Al2PAs (space group R3m), -2.4% biaxial strain in the (10-10) plane
functional: PBEsol
average volume per atom: 21 Å³/atom

PtNbSTe₃ (space group No. 156)
functional: LDA (VWN)
near-Fermi-level density of states (DOS, window half-width ≈ 0.2 eV): 0.755 states/eV per atom

intermetallic RuRh (space group No. 164), [112̄0] axis strained uniaxially by +3%
functional: PBEsol
average volume per atom: 14 Å³/atom

C₂₂H₁₄N₂ (space group No. 14), P = 1.5 GPa
functional: HSE06+D3(BJ)
remark: without LO-TO splitting
highest optical phonon frequency at Γ: 3605 1/cm

intermetallic Mo₃Co₃Ag₂ (space group No. 25)
functional: PBEsol
formation energy: 0.5 eV/atom

intermetallic Cu₂FeAl (space group No. 225)
functional: PBEsol
remark: not the ground state
near-Fermi-level density of states (DOS, window half-width ≈ 0.2 eV): 1.135 states/eV per atom
average band velocity magnitude at EF: 2.462 10⁵ m/s
spin polarization near the Fermi level: -72.99 %
maximum spin magnetic moment on a single atom: 2.482 Bohr magnetons

ScSiSe₃ (space group No. 148), +4.5% equibiaxial strain in (0001)
functional: vdW-DF-cx
theoretical E_gap: 1.3 eV

ordered Mg₀.₄Cd₀.₄Hg₀.₂Te (space group No. 8), -1% equibiaxial strain in (001)
functional: LDA
effective mass of electrons: 0.08 m_0

ordered W₀.₅Mo₀.₅S₀.₅SeTe₀.₅ (space group No. 156), -1% equibiaxial strain in (0001)
functional: r²SCAN+D3(BJ)
cell parameter a: 3.288 Å
lattice parameter c: 26.42 Å
crystal density: 8.022 g/cc
average nearest-neighbor distance: 2.542 Å
minimum distance from Se to its nearest neighbors: 2.523 Å
d_max from Se to its first coordination shell: 2.528 Å

B-vanadia
functional: r2SCAN
average volume per atom: 10 Å³/atom
experimental value: V2O5 (Pmmn): volume = 12.80 Å³/atom (292 K, diffraction)

intermetallic Ti₅Co₄Al (space group No. 123)
functional: PET-OMat-S (machine-learned potential)
shear modulus (VRH average): 50.87 GPa
VRH Young's modulus: 136.3 GPa
stiffness matrix element C11: 197.3 GPa
stiffness matrix element C12: 98.11 GPa
stiffness matrix element C13: 124.5 GPa
stiffness matrix element C33: 191.2 GPa

Sc3InO (space group Pm-3m), +1.5% uniaxial strain along [111]
functional: r2SCAN
average volume per atom: 18 Å³/atom

Rb2LiBiF6 (space group Fm-3m)
functional: MS2
theoretical E_gap: 5.1 eV

Hg₃Ca₃As₂Sb (space group No. 189)
functional: WC
remark: doubtful
near-Fermi-level density of states (DOS, window half-width ≈ 0.2 eV): 0.294 states/eV per atom

MgCd3S2Se2 (space group R3m)
functional: PET-MAD-S 1.6 (machine-learned potential)
shear modulus (VRH average): 35.29 GPa
VRH Young's modulus: 91.00 GPa
stiffness matrix element C11: 119.0 GPa
stiffness matrix element C12: 47.67 GPa
stiffness matrix element C13: 48.31 GPa
stiffness matrix element C33: 121.6 GPa

intermetallic NbNi₃ (space group No. 59)
functional: LDA
near-Fermi-level density of states (DOS, window half-width ≈ 0.2 eV): 0.651 states/eV per atom

intermetallic CoPdNi₆ (space group No. 187)
functional: r2SCAN
average volume per atom: 11 Å³/atom

ordered In₀.₅Ga₁.₅Sb₁.₅As₃.₅ (space group No. 160)
functional: r2SCAN
remark: doubtful: it relaxed to a cell whose proportions differ from the given one's by over 8%
average volume per atom: 29 Å³/atom

Au2FeGeSe4 (space group Pmn21)
functional: r2SCAN
remark: not the ground state
net magnetization: 0.5 μB/atom

niobium disulphide (space group No. 186)
functional: r²SCAN+D3(BJ)
crystal density: 4.455 g/cc
average nearest-neighbor distance: 2.471 Å
cell parameter a: 3.365 Å
lattice parameter c: 11.94 Å
Nb-site bond length averaged over the 6 nearest neighbours: 2.471 Å
experimental value: NbS2 (phase not stated): density = 4.4 g/cm³

intermetallic VPdPt (space group No. 70)
functional: PET-OMat-S (machine-learned potential)
shear modulus (VRH average): 89.28 GPa
VRH Young's modulus: 234.2 GPa
maximum phonon frequency at Γ (simulation cell): 231.9 1/cm
ΔE vs. Pmmm order: -8.645 meV per atom
ν (Hill average): 0.312
vL (polycrystal): 4.936 km s⁻¹

aluminium telluride (space group No. 109)
functional: r2SCAN
effective mass of electrons: 0.40 m_0

fluorite-type silicon dioxide (space group No. 225)
functional: MACE-MPA-0 (machine-learned potential)
formation energy: -1.8 eV/atom
experimental value: SiO2 (amorphous): formation enthalpy = -903.49 kJ/mol (298.15 K)

AgAu2CuIn2 (space group P3m1)
functional: PBEsol
average volume per atom: 18 Å³/atom

BaSrCuP₂ (barium strontium copper phosphide) (space group No. 36), +2% equibiaxial strain in (001)
functional: revTPSS
near-Fermi-level density of states (DOS, window half-width ≈ 0.2 eV): 0.609 states/eV per atom

δ-tungsten mononitride (space group No. 187), [0001] axis strained uniaxially by +1.5%
functional: HSE06
average volume per atom: 10 Å³/atom
experimental value: unstrained WN (P-6m2): volume = 10.23 Å³/atom (diffraction)

ordered IrMoSi₁.₅Ge₀.₅ (space group No. 99)
functional: PBEsol
near-Fermi-level density of states (DOS, window half-width ≈ 0.2 eV): 0.665 states/eV per atom

SnSi₂O₆ (space group No. 21)
functional: r2SCAN
theoretical E_gap: 4.0 eV

ZrRuCoGa (space group F-43m)
functional: PET-OMat-S (machine-learned potential)
shear modulus (VRH average): 79.34 GPa
VRH Young's modulus: 207.4 GPa
stiffness matrix element C11: 278.6 GPa
stiffness matrix element C12: 129.1 GPa
stiffness matrix element C44: 82.57 GPa
ν (Hill average): 0.307

ordered In₀.₄Al₀.₆As₀.₆Sb₀.₄ (space group No. 44), +1.5% biaxial strain in (001), no Poisson relaxation
functional: PBEsol
remark: doubtful: the gap is so narrow that the bands may be inverted
effective mass of electrons: 0.03 m_0

PbHfS₃ (lead hafnium sulfide) (space group No. 160)
functional: RPA@r²SCAN
ΔE relative to Pm3̄m: -98.90 meV per atom

intermetallic BaPb (space group No. 194)
functional: SCAN
remark: doubtful: it includes the strain energy of another functional's geometry
formation energy: -0.6 eV/atom
experimental value: BaPb (Cmcm): formation enthalpy = -150 kJ/mol